Simulation summary

When tetragonal HfInTi2 [P4/mmm, #123] is calculated with r2SCAN (remark: doubtful), the mean Fermi velocity is 2.229 10⁵ m/s.

When tetragonal InNiSc2 [P4/mmm, #123] is calculated with LDA (remark: without LO-TO splitting), the highest zone-center phonon is 261 cm⁻¹.

We ran rVV10 on tetragonal AlAuTa2 [P4/mmm, #123] and found that its formation energy is -0.15 eV per atom.

When hexagonal In2O3 [P63/mmc, #194] (at 6 GPa) is calculated with LC-ωPBE+SOC, the lowest optical phonon at the zone centre (negative if imaginary) is 71.69 cm⁻¹.

Measurements on unstrained CuInS2 (I-42d) find a volume of 21.04 Å³/atom (diffraction). When CuAu-ordered CuInS2 [P-4m2, #115] (-1.5% biaxial strain in the (110) plane) is calculated with BEEF-vdW, the volume is 22.1 Å³ per atom.

We ran r2SCAN on tetragonal AuLiO2Te2Y2 [P-4m2, #115] and found that its density is 7.009 g/cm³, its mean distance to the nearest neighbour is 2.540 Å, its lattice constant a is 4.036 Å, its lattice constant c is 9.727 Å and its mean distance from the Y site to its 4 nearest neighbours is 2.273 Å.

When monoclinic Au5Rh3Ti4 [C2/m, #12] is calculated with PET-OMat-S (machine-learned potential), the shear modulus (Hill average) is 52.31 GPa, the Young's modulus (Hill average) is 141.5 GPa, the highest zone-centre vibration of the computed cell is 243.0 cm⁻¹, the energy of mixing from TiRh2 and TiAu2 in the Cmmm structure is -10.29 meV/atom, the Poisson's ratio (Hill average) is 0.353 and the longitudinal speed of sound in a polycrystal is 4.249 km/s.

Experiment gives unstrained MgTe (β, wurtzite, P63mc) a band gap of 3.49 eV (direct). We ran HSE06 on wurtzite MgTe [P63mc] (-2% uniaxial strain along [11-20]) and found that its theoretical band gap is 3.26 eV.

We ran HSE12s on cubic AgCa2Ga [Fm-3m, #225] and found that its theoretical band gap is 0.00 eV.

When tetragonal Pd2PtSc3 [P4/mmm, #123] is calculated with PBEsol, the resistivity times mean free path, ρλ (along c) is 8.211 10⁻¹⁶ Ω m².

We ran HSE06 on trigonal BGa3N3P [P3m1, #156] and found that its volume is 11.6 Å³ per atom.

We ran PBEsol on Sr3Be3SbAs2H3 [R3] and found that its formation energy is -0.72 eV per atom.

When monoclinic As3Ba4BiInTl3 [Cm, #8] is calculated with PBEsol (remark: doubtful), the static dielectric constant is 19.1.

When half-Heusler HfPdSn [F-43m, #216] is calculated with HSE06 (remark: without LO-TO splitting), the highest zone-center phonon is 193 cm⁻¹.

When monoclinic S2Sb [C2/m, #12] (+0.5% biaxial strain in the (001) plane) is calculated with HSE06+D3(BJ), the theoretical smallest direct gap is 1.120 eV, the energy relative to the unstrained cell is 0.356 meV/atom and the mean in-plane stress, positive in tension is 0.521 GPa.

When tetragonal Co2IrZn [P4/mmm, #123] is calculated with SevenNet-0 (machine-learned potential), the lowest optical phonon at the zone centre (negative if imaginary) is 85.51 cm⁻¹.

When tetragonal Cs2F5Mo [P4/mmm, #123] (+1.5% biaxial strain in the (001) plane) is calculated with PBEsol+DMFT (remark: not the ground state), the largest lasting moment of a d shell in the paramagnet is 2.853 μB and the largest instantaneous moment of a d shell is 2.950 μB.

We ran vdW-DF-cx on tetragonal CoMg2Sc2 [I4/mmm, #139] and found that its magnetic moment is 0.14 μB per atom.

Experimentally, unstrained BCo (Pnma) has a band gap of 0 eV (a metal, no gap). When orthorhombic BCo [Cmcm, #63] (+3.38% shear strain between [010] and [100]) is calculated with SCAN+rVV10, the theoretical band gap is 0.00 eV.

We ran PET-OMat-S (machine-learned potential) on tetragonal MgPb4S3Se2 [I4mm, #107] and found that its lowest optical phonon at the zone centre (negative if imaginary) is -58.28 cm⁻¹.

When Ba4FeCoO6 [C2/m] is calculated with PBEsol, the longitudinal speed of sound in a polycrystal is 4.907 km/s, the transverse speed of sound in a polycrystal is 2.588 km/s and the elastic Debye temperature is 340.2 K.

We ran HSE06 on tetragonal CoGe2IrLu [I-4m2, #119] and found that its bulk modulus is 159 GPa.

When orthorhombic BeMg2O3 [Imm2, #44] is calculated with r2SCAN (remark: without LO-TO splitting), the highest zone-center phonon is 732 cm⁻¹.

When tetragonal LaOsSi3 [I4mm, #107] (-3% biaxial strain in the (001) plane, other dimensions held) is calculated with PET-OMat-S (machine-learned potential), the lowest optical phonon at the zone centre (negative if imaginary) is 122.8 cm⁻¹.

In the lab, O3Te (R-3c) shows a volume of 11.35 Å³/atom (diffraction). When hexagonal O3Te [P6322, #182] is calculated with PET-OMAD-S (machine-learned potential), the volume is 11.7 Å³ per atom.

When rhombohedral Cl6OsTl [R-3m, #166] is calculated with MVS, the magnetic moment is 0.00 μB per atom.

When HfScCu [P4/mmm] is calculated with PBEsol (remark: without LO-TO splitting), the highest zone-center phonon is 197 cm⁻¹.

In experiments on AlCuO2 (R-3m), the electronic permittivity is 5.1 (single crystal, in the basal plane, fit to refractive-index dispersion from interference fringes). When 2H-AlCuO2 [P63/mmc, #194] is calculated with PBEsol+D3(BJ), the mean electronic relative permittivity is 5.677, the long-wavelength refractive index (mean over directions) is 2.383 and the birefringence (extraordinary less ordinary index) is -0.347.

We ran r2SCAN on tetragonal N5Sc3Y2 [I4/mmm, #139] and found that its hole mass (harmonic mean over directions) is 0.362 m_e.

We ran PET-MAD-S 1.6 (machine-learned potential) on CsHgF [P4/nmm] and found that its volume is 29.2 Å³ per atom.

We ran r2SCAN+rVV10 on hexagonal NbNi6Si [P-6m2, #187] and found that its density of states within about 0.2 eV of the Fermi level is 0.387 states/eV per atom.

When tetragonal AlReSn [I4mm, #107] is calculated with LDA, the formation energy is -0.02 eV per atom.